Calculated properties

We ran LAK on Heusler AlNi2Ta and found that its lattice constant a is 6.000 Å. Experimentally, it has a = 5.949 Å (Cu2MnAl type).
When 3C-CSi (F-43m) is calculated with r2SCAN0, the TO phonon at Γ is 822 cm⁻¹. In experiments on it, the zone-centre TO phonon is 795 cm⁻¹ (cubic, CVD material with residual strain, Raman spectroscopy).
We ran B3LYP on pyrite-type PtSb2 and found that its elastic constant C33 is 212 GPa, its elastic constant C44 is 48.7 GPa and its elastic constant C66 is 48.7 GPa. When it is measured, the C44 is 59 GPa (pyrite, single crystal, 298 K, ultrasonic pulse-echo).
When LiMnO4P (Pnma) is calculated with HSE06 hybrid DFT, the calculated least direct gap is 5.54 eV.
We ran rVV10 on rock-salt IRb (Fm-3m) and found that its bulk modulus is 13 GPa. In experiments on it, the bulk modulus is 10.6 GPa (rocksalt, 293 K).
We ran vdW-DF2 on Ca2CuO3 (Immm) and found that its lattice constant a is 3.323 Å, its lattice constant b is 3.886 Å and its lattice constant c is 12.409 Å. Experiment gives Ca2CuO3 (Immm) a = 3.259, b = 3.779, c = 12.239 Å (diffraction, on the paper's own axes).
When Ce15B8N25 (R-3c) is calculated with DFT (PBEsol), the volume is 12.1 Å³ per atom. Experiment gives it a volume of 13.38 Å³/atom (diffraction).
We ran DFT-LDA on tetragonal BiIO (P4/nmm) and found that its lattice constant a is 3.945 Å and its lattice constant c is 9.001 Å. In experiments on it, a = 4.02, c = 9.16 Å (E0_1 type).
We ran DFT (PBE) on B9BaLiO15 (R-3c) and found that its formation energy is -2.53 eV per atom.
When A15 Nb3Al (Pm-3n) is calculated with revPBE, the magnetic moment is 0.00 μB per atom.
When alpha-Bi2Mo3O12 is calculated with DFT-LDA, the static dielectric constant is 26.4. Experimentally, it has a static permittivity of 19 (ceramic, at microwave frequency).
When fergusonite NbO4Sm is calculated with revPBE+D3, the formation energy is -3.07 eV per atom.